First-principles data

## HfZrTiN3 (P3m1)
MS2 results
N(E) within ~0.4 eV of E$_F$: 0.335 states/eV per atom

## 4H-silicon carbide, aluminum substituting for silicon ($\mathrm{Al_{Si}}$) (site 2 of 2), substitution level 1/16
PBE+rVV10L results
remark: doubtful: it includes the strain energy of another functional's geometry
substitutional energy: 1.69 eV

## Mo3ReS8 (Imm2, no. 44), neutral vacant sulfur site (site 4 of 4), 24-atom host supercell, chemical potentials taken from the elemental phases
PBE+D3(BJ) results
ΔE$_f$: 2.00 eV

## Ti$_4$Al$_2$CN (P-3m1), neutral nitrogen vacancy defect ($\mathrm{Vac_{N}}$), supercell size: 32 atoms
DFT-PBE results
N(E) within ~0.4 eV of E$_F$: 0.547 states/eV per atom

## L10 PtPd (P4/mmm), (001) biaxial strain, ε$_∥$ = -0.5%
SCAN results
remark: doubtful
N(E) within ~0.4 eV of E$_F$: 1.432 states/eV per atom

## Au2In3Sn (R3m), (11-20) surface, 4.6 Å film
DFT-PBEsol results
surface energy per unit area: 0.68 J/m²

## tantalum molybdenum selenide (TaMoSe$_4$) (P-6m2), neutral molybdenum-on-tantalum antisite ($\mathrm{Mo_{Ta}}$), 24-atom supercell, referenced to the pure elements
PBE+D3(BJ) results
ΔE$_f$: 0.32 eV

## TaSe2 (P63/mmc), sheet, 2 layers
DFT-PBE results
WF: 5.46 eV
measured: TaSe2 (P63/mmc): work function 5.5 eV (film, 4 layers, in-situ ultraviolet photoemission)

## YCrO3 (Pnma), (100) surface, 11.1 Å film
DFT-PBEsol results
remark: not the ground state
conduction band minimum below the vacuum level: 3.53 eV

## AlTaO$_4$ (aluminum tantalate) (Cmmm)
DFT-r2SCAN results
cell length a: 6.384 Å
unit cell dimension b: 6.492 Å
cell length c: 2.991 Å

## AlCl3 (C2/m), sheet, 4 layers
HSE06@PBE results
E$_{vac}$ − E$_{VBM}$: 8.75 eV

## HfTiO4 (P4/nbm)
DFT-HSE06 results
calculated energy band gap: 4.66 eV
measured: HfTiO4 (orthorhombic, Pbcn): optical gap 3.42 eV (nanostructure, nanocrystalline sputtered film, allowed indirect transition, optical transmission)

## In3Al3Sb2PAs3 (P31m)
SevenNet-0 (machine-learned potential) results
mean atomic volume: 28.0 Å³ per atom

## Pt2NiCuAl5 (P3m1), (11-20) surface, 8.1 Å film
DFT (LDA) results
remark: doubtful: it includes the strain energy of another functional's geometry
surface energy per unit area: 1.52 J/m²

## WMoS4 (P-6m2), neutral S vacancy (next to 3 W), 24-atom cell, from the pure elements
PBE+D3(BJ) results
ΔE$_f$: 3.48 eV

## Bi$_2$TeSe (P3m1)
PBE+D3(BJ) results
cell length a: 4.319 Å
cell length c: 23.05 Å

## hübnerite (manganese tungstate), (001) facet, 7.5 Å slab
DFT-PBE results
conduction band minimum below the vacuum level: 4.22 eV

## W (Im-3m), (110) surface, 6.7 Å film
DFT-PBEsol results
N(E) within ~0.2 eV of E$_F$: 0.855 states/eV per atom

## 2H-cadmium iodide, sheet, 1 monolayer
optB88-vdW results
calculated E$_g$ (direct): 2.570 eV
measured: CdI2 (P63mc): smallest direct gap 3.8 eV (at an unstated temperature, by optical reflectivity, on a single crystal)

## SrCaFe4As4 (Cmmm)
MACE-MPA-0 (machine-learned potential) results
arithmetic mean of the Voigt and Reuss shear moduli: 38.00 GPa
Hill-averaged Young's modulus: 98.52 GPa
maximum phonon frequency at Γ (simulation cell): 272.8 cm-1
ΔH$_{mix}$ relative to SrFe$_2$As$_2$ (I4/mmm) and CaFe$_2$As$_2$ (I4/mmm): 11.18 meV per atom
Poisson's ratio (Hill): 0.296
polycrystalline longitudinal sound velocity: 4.598 km/s

## CaSrO4 (I422), (100) surface, 4.9 Å film
PBE0@PBE results
conduction band minimum below the vacuum level: 0.75 eV

## intermetallic Pd$_3$CuSn$_4$ (P-3m1), (10-10) facet, 3.6 Å slab
r²SCAN+D3(BJ)-ATM results
WF: 4.53 eV

## Li$_3$Cl$_2$Br (P3m1)
DFT-HSE06 results
calculated largest gap near E$_F$: 6.239 eV
calculated E$_{LUMO}$ − E$_{HOMO}$: 6.239 eV

## beta-silicon nitride, (0001) facet, 7.3 Å slab
vdW-DF-cx results
remark: doubtful: it includes the strain energy of another functional's geometry
surface energy per unit area: 3.16 J/m²
measured: Si3N4 (phase not stated): mean surface energy 1.8 J/m² (powder, clean, not oxidised)